First-principles data

A sheet of WMoO6 (Pmn21) (3 layers) was studied in LDA, where its calculated lowest direct bandgap equals 2.134 eV.

A neutral silicon-site vacancy (VSi) (site 2 of 4) in Ge3Si2 (Cm) (30-atom cell, Si-rich growth conditions) was studied in AM05 (remark: doubtful: it includes the strain energy of another functional's geometry), where its defect formation enthalpy ΔH_f equals 2.40 eV.

PtNiSi2 (010) (Pmc2_1) (thickness t = 17.2 Å) was studied in r2SCAN, where its vacuum work function equals 4.71 eV.

Ga3AlO6 (Cm) was studied in HSE06@PBE, where its calculated VBM–CBM gap equals 4.58 eV. Experimentally, Al0.5Ga1.5O3 (alloy, monoclinic beta, C2/m) has a band gap of 5.15 eV (film, XPS energy loss onset).

Within PBEsol, Hf3TiC2N2 (P4mm) (remark: doubtful: it includes the strain energy of another functional's geometry) is found to have a formation enthalpy of -1.48 eV/atom.

RuCo2 (P-3m1) was studied in PBE (remark: not the ground state; doubtful: it includes the strain energy of another functional's geometry), where its formation enthalpy equals 0.21 eV/atom.

Within rev-vdW-DF2, AgIn (C2/m) is found to have a DOS near E_F (about ±0.2 eV) of 0.326 states/eV per atom.

Within r2SCAN, In3P2As (11-20) (P3m1) (thickness t = 8.3 Å) is found to have an electron affinity of 3.81 eV.

Within RPBE, a neutral nitrogen-site vacancy (VN) (site 3 of 4) in AlBN2 (Cm) (-0.5% biaxial strain in the (001) plane of the ordered structure, 32-atom supercell) is found to have a calculated widest band gap in the vicinity of the Fermi level of 1.313 eV and a calculated highest occupied to lowest unoccupied eigenvalue gap of 0.313 eV.

MoCrO4 (100) (Cmmm) (thickness t = 6.5 Å) was studied in PBE (remark: not the ground state), where its vacuum work function equals 5.74 eV.

Within PET-OMat-S (machine-learned potential), gallium at the silicon position (GaSi) (site 3 of 5) in GeSi5N8 (Pm) (substituted fraction x = 1/10) is found to have a substitution energy of 2.88 eV.

In4Ga4P2SbAs5 (Fmm2) was studied in PET-OMat-S (machine-learned potential), where its formation enthalpy equals -0.24 eV/atom.